Experimentally, Rb2Te (phase not stated) has a band gap of 3.3 eV. At the hybrid DFT (HSE06) level, antifluorite dirubidium telluride shows a computed band gap of 2.6 eV. Measurements on NaCl (rock salt, Fm-3m) at ambient pressure find a band gap of 8.75 eV (mostly low-temperature values). According to AM05, rock-salt NaCl (under 8 GPa) has a computed band gap of 5.9 eV. At the rev-vdW-DF2 level, K2Sb2Al2O7 [No. 164] shows a computed band gap of 3.4 eV. At the PW91 level, TaSi [No. 221] shows a computed band gap of 0.0 eV. According to DFT (PBEsol), YTlTe2 [No. 166] has a computed band gap of 0.3 eV. As measured, CdTe (P63mc) has a band gap of 1.47 eV (film, UV-Vis absorption). At the hybrid DFT (HSE06) level, wurtzite cadmium(II) telluride [No. 186] (remark: doubtful: differences from other cells or methods may come from unequal k-meshes, smearings or other settings) shows a computed band gap of 1.6 eV. As measured, unstrained Ni2Si (Pnma) has a band gap of 0 eV (metallic, no gap). According to DFT (PBE), dinickel silicide [No. 139] (constrained to the Pt2Si lattice) has a computed band gap of 0.0 eV. At the hybrid DFT (HSE06) level, CdZnTe2 [No. 115] shows a computed band gap of 1.8 eV. According to HSE06+D3(BJ), antifluorite Na2Se [Fm-3m] (+3% uniaxial strain along [001], other dimensions held) has a computed band gap of 2.9 eV. At the HSE06@PBE level, antifluorite dirubidium selenide [No. 225] ((001) biaxial strain, ε = -0.75%) shows a computed band gap of 2.7 eV. According to revPBE, TaNbC2 [No. 123] has a computed band gap of 0.0 eV. In the lab, unstrained AlP (zinc blende, F-43m) shows a band gap of 2.43 eV (298 K). At the HSE06@PBE level, zinc-blende aluminum monophosphide (+0.8% strain applied along the [001] axis) shows a computed band gap of 2.3 eV. According to PW91, Li5Zr2 [No. 166] has a computed band gap of 0.0 eV. When RuSi0.5Ge0.5 (alloy, P213) is measured, the band gap is 0.2 eV (electrical transport). According to DFT (PBE), Ru2GeSi [No. 123] has a computed band gap of 0.0 eV. At the hybrid DFT (HSE06) level, In2GaPAs2 [No. 119] shows a computed band gap of 1.0 eV. At the DFT (LDA) level, AlBAs2 [P-4m2] (on the lattice of GaBAs2) shows a computed band gap of 0.5 eV. At the TPSS level, TaAl2 [No. 191] shows a computed band gap of 0.0 eV. When CaSe (Fm-3m) is measured, the band gap is 3.85 eV (NaCl type, single crystal, 2 K, indirect, X conduction band to Gamma valence band). According to HSE06@PBE, NaCl-type calcium monoselenide has a computed band gap of 3.1 eV. At the WC level, Li3Ga2 [R-3m] (+5.4% shear strain between [0001] and [11-20]) shows a computed band gap of 0.0 eV. According to DFT (r2SCAN), VNbCN [Pmm2] (on the lattice of TaNbCN) has a computed band gap of 0.0 eV. Measurements on Sr3NSb (Pm-3m) at ambient pressure find a band gap of 1.15 eV (powder, diffuse reflectance). At the mBJ level, antiperovskite Sr3NSb [No. 221] (under 3 GPa) shows a computed band gap of 0.7 eV. Measurements on LaAlO3 (R-3c) at ambient pressure find a band gap of 5.6 eV (single crystal, optical measurement). At the HSE06@PBE level, rhombohedral lanthanum aluminium oxide (under 6 GPa) shows a computed band gap of 5.6 eV. Experiment gives BN (hexagonal, P63/mmc) at ambient pressure a band gap of 5.95 eV (single crystal, direct). At the GW (G0W0@PBE) level, boron nitride [No. 42] (under 4 GPa) shows a computed band gap of 4.3 eV. At the DFT (PBEsol) level, WRuSi [No. 216] shows a computed band gap of 0.0 eV.